tetragonal germanium dioxide, at 2.5 GPa
functional: DFT (PBEsol)
static dielectric constant: 13.5
measured: GeO2 (P42/mnm) at ambient pressure: static permittivity 14.5 (single crystal, in the basal plane, infrared reflectance)

V6Cu2CO (P4/mmm), +1.5% biaxial strain in the (001) plane
functional: DFT (PBE)
lattice constant a: 3.984 Å
lattice constant c: 7.746 Å
density: 6.222 g/cm³
mean distance to the nearest neighbour: 2.126 Å
shortest distance from O to its first shell of neighbours: 1.934 Å
longest distance from O to its first shell of neighbours: 1.992 Å

La3Co5ZrO14 (P1)
functional: PBE+U
formation energy: -2.47 eV/atom

RbYCdN2 (P222), +2.4% biaxial strain in the (100) plane
functional: DFT (PBEsol)
energy relative to the unstrained cell: 7.541 meV/atom
mean in-plane stress, positive in tension: 2.073 GPa